DFT results

crystal; symmetry; expt.; functional; bulk modulus [GPa]
hcp Gd; P63/mmc; bulk modulus 38.3 GPa; PBEsol, Reuss's bound at 300 K, on the crystal relaxed again in that; 34
β-FeB; -; bulk modulus 248 GPa (powder, X-ray diffraction in a diamond anvil cell to 24 GPa); DFT-LDA; 342
BaMgF4; Cmc21; bulk modulus 60.65 GPa (orthorhombic, 293 K, adiabatic, Hill average of measured single-crystal constants, ultrasonic pulse); rVV10; 60
TiOCl; #59; bulk modulus 31 GPa (orthorhombic layered oxyhalide, ambient-pressure phase, 300 K, synchrotron x-ray powder diffraction); r2SCANh, Reuss's bound, as under hydrostatic pressure; 14
A15 SnNb3; #223; bulk modulus 160 GPa (300 K); PBEsol, Reuss's bound at 300 K, on the crystal relaxed again in that; 171
CaGeO3 perovskite; Pnma; bulk modulus 198 GPa (orthorhombic GdFeO3-type perovskite, ceramic, ultrasonic measurement); revPBE+D3; 172
ErPdBi; F-43m; -; revPBE+D3; 92
Na3Li(SO4)2·6H2O; #161; -; r2SCAN+D3; 36
L12 Ni3Fe; -; -; optB86b-vdW; 210
Al2Be3Si6O18; #192; bulk modulus 181 GPa (beryl, 298 K, adiabatic, Voigt-Reuss-Hill average); PBEsol, Reuss's bound at 300 K, on the crystal relaxed again in that; 172
CuSe3Br; #53; -; HSEsol, Reuss's bound, as under hydrostatic pressure; 16
Mg7Si4O14(OH)2; C2; Mg1.75SiH0.5O4 (alloy, hydrous wadsleyite, Imma): bulk modulus 153 GPa (single crystal, 298 K, K0' fixed at 4, X-ray diffraction); revPBE+D3; 139
B1 CeS; -; bulk modulus 82 GPa (powder, isothermal, static compression); rVV10; 73
perovskite MgKF3; -; bulk modulus 75.1 GPa (adiabatic); r2SCAN+rVV10; 81
YLF (YLiF4); -; bulk modulus 81 GPa (Voigt average of ultrasonic elastic constants); r2SCAN+D3; 90
CaRbF3; #221; bulk modulus 50.33 GPa (cubic perovskite, 298 K, adiabatic, from single-crystal elastic constants, ultrasonic pulse); HSE06 hybrid DFT; 51